| formula | space group | system | functional | remark | result | lab value |
|---|---|---|---|---|---|---|
| C4H8I4Sn | P-42_1c, No. 114 | at 1.5 GPa | DD-RSH-CAM | - | calculated Eg 5.30 eV | - |
| HfZrTi2O8 | Cm, No. 8 | -0.8% biaxial strain in the (001) plane | r2SCAN | - | unit-cell edge length a 10.77 Å; b-axis length 3.895 Å; cell length c 7.761 Å; density 5.358 g/cm^3; average nearest-neighbor distance ⟨dNN⟩ 1.956 Å; smallest first-neighbour distance of zirconium 2.014 Å | - |
| alpha-cobalt metal | P6_3/mmc, No. 194 | -0.8% uniaxial strain along [1-100] | HSE06 | - | magnetic moment per atom 1.85 μ_B/atom | unstrained Co (P63/mmc): saturation moment per atom = 1.715 μB (single crystal, Magnetic balance from -183 degC up) |
| CoFe3PdNi3 | Imm2, No. 44 | - | rev-vdW-DF2 | - | magnetic moment per atom 1.50 μ_B/atom | - |
| Cd3S2Se | C2/c, No. 15 | - | r2SCAN | - | V/N 21.2 Å3/atom | - |
| tungsten sulfide tetrachloride (WSCl4) | P-1, No. 2 | - | r²SCAN+D3(BJ) | - | median optical transition energy 4.996 eV | - |
| UPdAs2 | P4/nmm, No. 129 | - | MACE-MPA-0 (machine-learned potential) | - | E_f -0.65 eV atom⁻¹ | - |
| Hf4CoSe8 | C2/m, No. 12 | - | PBEsol | - | DOS within ~0.4 eV of EF 0.328 states/eV per atom; spin polarisation near the Fermi level -25.37 %; largest local spin magnetic moment μ_spin 1.445 μB | - |
| BaCaRu2O6 | P3m1, No. 156 | - | vdW-DF2 | doubtful: it includes the strain energy of another functional's geometry | E_f -2.06 eV atom⁻¹ | - |
| dicalcium stannate (Ca2SnO4) | Pbam, No. 55 | +3% biaxial strain in the (010) plane | HSE06 | - | unit-cell edge length a 5.919 Å; b-axis length 9.484 Å; cell length c 3.364 Å; density 4.623 g/cm^3; average nearest-neighbor distance ⟨dNN⟩ 2.166 Å; smallest first-neighbour distance of oxygen 2.012 Å | Ca2SnO4 (orthorhombic Pb2PtO4-type, Pbam): a = 5.75, b = 9.699, c = 3.266 Å (powder XRD, on the paper's own axes) |
| HfZr2Zn3 | I4/mmm, No. 139 | I4/mmm order with 67% unlike pairs | PET-OMAD-S (machine-learned potential) | - | E_f -0.28 eV atom⁻¹ | - |
| Ta2W5 | C2/m, No. 12 | +3% biaxial strain in the (001) plane, other dimensions held | r2SCAN | - | average nearest-neighbor distance ⟨dNN⟩ 2.793 Å; smallest first-neighbour distance of tantalum 2.819 Å; distance from Ta to its farthest first-shell neighbor 3.292 Å | - |
| Ag2Zn5Al | Pbam | +3% biaxial strain in the (010) plane, other dimensions held | r2SCAN | - | average nearest-neighbor distance ⟨dNN⟩ 2.718 Å; smallest first-neighbour distance of zinc 2.715 Å; distance from Zn to its farthest first-shell neighbor 2.925 Å | - |
| germanium(IV) selenide (GeSe2) | I-42d, No. 122 | +2.4% biaxial strain in the (001) plane, other dimensions held | GW (G0W0 from HSE06) | - | calculated Eg 3.44 eV | unstrained GeSe2 (amorphous, glass): optical gap = 2.24 eV (approximate) |
| Zn4Cd6SeSTe8 | P1, No. 1 | +0.5% biaxial strain in the (001) plane | r2SCAN | - | unit-cell edge length a 7.691 Å; b-axis length 8.901 Å; cell length c 9.883 Å; density 5.561 g/cm^3; average nearest-neighbor distance ⟨dNN⟩ 2.610 Å; smallest first-neighbour distance of sulfur 2.354 Å | - |
| Rb2AgAuH6 | I4/mmm, No. 139 | - | WC | - | lowest zone-center optical phonon frequency (negative if imaginary) 50.19 cm^-1 | - |
| RbLiH2Br2Cl2 | C2 | C2 order with 44% unlike pairs | HSE06 | - | calculated Eg 5.43 eV | - |
| Mn3Co4Al | Cmmm, No. 65 | +1.5% biaxial strain in the (001) plane | GAM | - | magnetic moment per atom 1.74 μ_B/atom | - |
| InNi4Ga3 | R-3m, No. 166 | +4.5% uniaxial strain along [11-20] | r2SCAN | - | V/N 13.0 Å3/atom | - |
| Ag2ZnSiTe4 | I-42m | - | MACE-MPA-0 (machine-learned potential) | - | isotropic shear modulus μ (Hill approximation) 12.24 GPa; VRH-averaged elastic modulus E 33.23 GPa; elastic stiffness c11 47.16 GPa; elastic stiffness c12 32.42 GPa; elastic stiffness c13 33.93 GPa; elastic stiffness c33 54.57 GPa | - |
| Ti6Al2PN | C2/m, No. 12 | - | r2SCAN | - | DOS within ~0.2 eV of EF 0.632 states/eV per atom | - |
| ZrIr2Si2 | I4/mmm | - | PBEsol | - | E_f -0.97 eV atom⁻¹ | - |
| NiAu2 | Cmcm, No. 63 | - | PBEsol | doubtful: it relaxed to a cell whose proportions differ from the given one's by over 8% | power reflection coefficient at 589 nm 62.25 %; index of refraction at 589 nm 2.617; Im(ñ) at 589 nm 3.827; Im(ñ) at 193 nm 1.604 | - |
| WV2S2Se4 | P3m1 | +3% shear strain between [11-20] and [1-100] | N12 | - | magnetic moment per atom 0.14 μ_B/atom | - |